Simulation summary

orthorhombic Fe5Ga (Cmmm, #65) was studied in DFT-r2SCAN, where its cell length a equals 3.981 angstrom, its b-axis lattice constant equals 11.90 angstrom, its c equals 3.066 angstrom, its density equals 7.978 g/cm^3, its nearest-neighbor distance averaged over all atoms equals 2.489 angstrom and its shortest Ga nearest-neighbour distance equals 2.512 angstrom.
Measurements on HfSe2 (1T, P-3m1) at ambient pressure find a = 3.76 Å (single crystal, 20 K, electron diffraction in EELS spectrometer). Measurements on HfSe2 (P-3m1) at ambient pressure find a density of 7.46 g/cm³. 1T-HfSe2 (P-3m1, #164) (under 1 GPa) was studied in r2SCAN+D3(BJ), where its cell length a equals 3.726 angstrom, its c equals 6.076 angstrom, its density equals 7.649 g/cm^3, its nearest-neighbor distance averaged over all atoms equals 2.655 angstrom, its shortest Se nearest-neighbour distance equals 2.655 angstrom and its largest Se–ligand distance in the first coordination shell equals 2.655 angstrom.
In2AlN3 (P-3m1) (at 3 GPa) was studied in DFT-r2SCAN, where its cell length a equals 3.136 angstrom, its c equals 7.773 angstrom, its density equals 7.493 g/cm^3, its nearest-neighbor distance averaged over all atoms equals 2.194 angstrom, its shortest In nearest-neighbour distance equals 2.273 angstrom and its largest In–ligand distance in the first coordination shell equals 2.301 angstrom.
Within rVV10, HfTiSe2Te2 (P2/m) is found to have a cell length a of 6.545 angstrom, a b-axis lattice constant of 3.774 angstrom, a c of 6.595 angstrom, a density of 6.527 g/cm^3, a nearest-neighbor distance averaged over all atoms of 2.700 angstrom and an interaxial angle β in the conventional cell of 92.85 deg.
Experimentally, BaSnS2 (orthorhombic) has a density of 4.586 g/cm³ (experimental). Within DFT-r2SCAN, monoclinic BaSnS2 (Pm, #6) is found to have a cell length a of 4.411 angstrom, a b-axis lattice constant of 4.361 angstrom, a c of 6.136 angstrom, a density of 4.663 g/cm^3, a nearest-neighbor distance averaged over all atoms of 2.696 angstrom and an interaxial angle β in the conventional cell of 105.0 deg.
monoclinic K4H2ClBr (P2/m, #10) was studied in DFT-r2SCAN, where its cell length a equals 7.462 angstrom, its b-axis lattice constant equals 4.306 angstrom, its c equals 7.516 angstrom, its density equals 1.995 g/cm^3, its nearest-neighbor distance averaged over all atoms equals 2.987 angstrom and its interaxial angle β in the conventional cell equals 109.3 deg.
Within DFT-PBEsol, monoclinic In7Sn3 (C2/m, #12) is found to have a cell length a of 16.23 angstrom, a b-axis lattice constant of 4.859 angstrom, a c of 6.620 angstrom, a density of 7.423 g/cm^3, a nearest-neighbor distance averaged over all atoms of 3.225 angstrom and an interaxial angle β in the conventional cell of 96.44 deg.
Within DFT-r2SCAN, CrAg3Se4 (P-43m) is found to have a cell length a of 6.207 angstrom, a density of 4.801 g/cm^3 and a nearest-neighbor distance averaged over all atoms of 2.456 angstrom.
When unstrained AgInTe2 (chalcopyrite, I-42d) is measured, a = 6.42, c = 12.59 Å (298 K) and the density is 6.12 g/cm³ (X-ray). AgInTe2 (I-42d) (+1.5% uniaxial strain along [110]) was studied in DFT-HSE06, where its cell length a equals 6.583 angstrom, its c equals 12.70 angstrom, its density equals 5.769 g/cm^3, its nearest-neighbor distance averaged over all atoms equals 2.813 angstrom, its shortest Ag nearest-neighbour distance equals 2.815 angstrom and its largest Ag–ligand distance in the first coordination shell equals 2.823 angstrom.
Within DFT-r2SCAN, tetragonal ordered ZnS0.8Te0.2 (I-4, #82) is found to have a cell length a of 8.743 angstrom, a c of 5.533 angstrom, a density of 4.576 g/cm^3, a nearest-neighbor distance averaged over all atoms of 2.366 angstrom and a mean interatomic distance between zinc and its 4 nearest neighbouring atoms of 2.399 angstrom.
Mg2Zn3Te5 (I-4m2) (-0.75% uniaxial strain along [110]) was studied in DFT-r2SCAN, where its cell length a equals 4.399 angstrom, its c equals 31.58 angstrom, its density equals 4.798 g/cm^3, its nearest-neighbor distance averaged over all atoms equals 2.686 angstrom, its shortest Zn nearest-neighbour distance equals 2.661 angstrom and its largest Zn–ligand distance in the first coordination shell equals 2.664 angstrom.
Within DFT-r2SCAN, monoclinic Hf2ZrS6 (Cm, #8) (+2% [100] uniaxial strain) is found to have a cell length a of 19.12 angstrom, a b-axis lattice constant of 3.674 angstrom, a c of 5.848 angstrom, a density of 5.178 g/cm^3, a nearest-neighbor distance averaged over all atoms of 2.527 angstrom and a shortest S nearest-neighbour distance of 2.512 angstrom.
trigonal MgTiTeO6 (P312, #149) was studied in DFT-r2SCAN, where its cell length a equals 5.070 angstrom, its c equals 4.524 angstrom, its density equals 4.877 g/cm^3 and its nearest-neighbor distance averaged over all atoms equals 1.957 angstrom.
Measurements on unstrained SrHfO3 (orthorhombic perovskite, Pnma) find a density of 7.6 g/cm³. orthorhombic SrHfO3 (Cmcm, #63) (-2% biaxial strain parallel to (001)) was studied in DFT-r2SCAN, where its cell length a equals 7.968 angstrom, its b-axis lattice constant equals 8.062 angstrom, its c equals 8.315 angstrom, its density equals 7.812 g/cm^3, its nearest-neighbor distance averaged over all atoms equals 2.160 angstrom and its shortest Sr nearest-neighbour distance equals 2.484 angstrom.
Within DFT-HSE06, tetragonal Cs5AgCl4 (I4/mmm, #139) (+1.6% [001] uniaxial strain) is found to have a cell length a of 5.060 angstrom, a c of 36.46 angstrom, a density of 3.252 g/cm^3, a nearest-neighbor distance averaged over all atoms of 3.540 angstrom, a shortest Ag nearest-neighbour distance of 3.578 angstrom and a largest Ag–ligand distance in the first coordination shell of 3.851 angstrom.
Experimentally, unstrained La2CuO4 (Cmce) has a density of 7.03 g/cm³ (single crystal, annealed in N2). Experimentally, unstrained La2CuO4 (K2NiF4 type, I4/mmm) has a = 3.79, c = 13.19 Å (oxygen excess delta, non-superconducting). T′-La2CuO4 (I4/mmm, #139) (+2% biaxial strain parallel to (110)) was studied in DFT-r2SCAN, where its cell length a equals 4.012 angstrom, its c equals 12.88 angstrom, its density equals 6.498 g/cm^3, its nearest-neighbor distance averaged over all atoms equals 2.225 angstrom, its shortest Cu nearest-neighbour distance equals 2.006 angstrom and its largest Cu–ligand distance in the first coordination shell equals 2.006 angstrom.
Within DFT-r2SCAN, monoclinic NaAl2S3I (Cm, #8) (-1.5% biaxial strain parallel to (001)) is found to have a cell length a of 12.30 angstrom, a b-axis lattice constant of 3.697 angstrom, a c of 8.050 angstrom, a density of 2.734 g/cm^3, a nearest-neighbor distance averaged over all atoms of 2.355 angstrom and a shortest Na nearest-neighbour distance of 2.737 angstrom.
In4Al2P3Sb3 (P3m1) (+1.6% uniaxial strain along [11-20]) was studied in DFT-r2SCAN, where its cell length a equals 4.313 angstrom, its c equals 21.11 angstrom, its density equals 4.693 g/cm^3, its nearest-neighbor distance averaged over all atoms equals 2.574 angstrom, its shortest Al nearest-neighbour distance equals 2.364 angstrom and its largest Al–ligand distance in the first coordination shell equals 2.671 angstrom.
Within DFT-r2SCAN, LiAg2Ga3O6 (C2/m) is found to have a cell length a of 5.169 angstrom, a b-axis lattice constant of 8.953 angstrom, a c of 6.276 angstrom, a density of 6.279 g/cm^3, a nearest-neighbor distance averaged over all atoms of 1.984 angstrom and an interaxial angle β in the conventional cell of 106.0 deg.
rhombohedral In6NP4As (R3, #146) (+1% biaxial strain parallel to (0001)) was studied in DFT-r2SCAN, where its cell length a equals 7.137 angstrom, its c equals 19.93 angstrom, its density equals 5.109 g/cm^3, its nearest-neighbor distance averaged over all atoms equals 2.412 angstrom, its shortest P nearest-neighbour distance equals 2.523 angstrom and its largest P–ligand distance in the first coordination shell equals 2.589 angstrom.
tetragonal ordered AlP0.4As0.6 (I-4m2, #119) was studied in DFT-r2SCAN, where its cell length a equals 3.960 angstrom, its c equals 27.95 angstrom, its density equals 3.194 g/cm^3, its nearest-neighbor distance averaged over all atoms equals 2.418 angstrom, its shortest As nearest-neighbour distance equals 2.445 angstrom and its largest As–ligand distance in the first coordination shell equals 2.447 angstrom.
In the lab, unstrained Na2Pd3O4 (orthorhombic, Immm) shows a density of 6.49 g/cm³ (X-ray density, X-ray diffraction). Within DFT-HSE06, Na2Pd3O4 (Immm) (+1% uniaxial strain along [001]) is found to have a cell length a of 3.038 angstrom, a b-axis lattice constant of 5.438 angstrom, a c of 13.41 angstrom, a density of 6.437 g/cm^3, a nearest-neighbor distance averaged over all atoms of 2.102 angstrom and a shortest Na nearest-neighbour distance of 2.353 angstrom.
orthorhombic Al4NP3 (Amm2, #38) (+1.5% biaxial strain parallel to (001)) was studied in DFT-PBEsol, where its cell length a equals 3.715 angstrom, its b-axis lattice constant equals 7.495 angstrom, its c equals 10.17 angstrom, its density equals 2.520 g/cm^3, its nearest-neighbor distance averaged over all atoms equals 2.151 angstrom and its shortest N nearest-neighbour distance equals 1.973 angstrom.
rhombohedral ordered Sc0.5Ga0.5N (R-3m, #166) (+2% [0001] uniaxial strain) was studied in DFT-r2SCAN, where its cell length a equals 3.108 angstrom, its c equals 15.17 angstrom, its density equals 5.601 g/cm^3, its nearest-neighbor distance averaged over all atoms equals 2.179 angstrom, its shortest Ga nearest-neighbour distance equals 2.163 angstrom and its largest Ga–ligand distance in the first coordination shell equals 2.163 angstrom.